{"compound": "tetragonal LiY₂Cu₂", "space_group": "P4/mbm", "system": "at 2 gigapascals", "method": "r2SCAN meta-GGA", "lattice constant a [Å]": 7.565, "lattice constant c [Å]": 3.606, "density [g/cm³]": 5.019, "mean distance to the nearest neighbour [Å]": 2.782, "shortest distance from Li to its first shell of neighbours [Å]": 3.010, "longest distance from Li to its first shell of neighbours [Å]": 3.606}
{"compound": "triclinic C₂H₁₈CdN₂O₁₂S₂", "space_group": "P1̄", "system": "(001)-plane biaxial strain: +1.6%", "method": "HSE06+D3", "lattice constant a [Å]": 6.976, "lattice constant b [Å]": 7.335, "lattice constant c [Å]": 7.299, "density [g/cm³]": 2.179, "mean distance to the nearest neighbour [Å]": 1.176, "shortest distance from O to its first shell of neighbours [Å]": 0.980, "experimental value": "C2H18CdN2O12S2 (P-1): a = 6.911, b = 7.306, c = 7.363 Å (single crystal, 293 K, single-crystal X-ray diffraction, on the paper's own axes)"}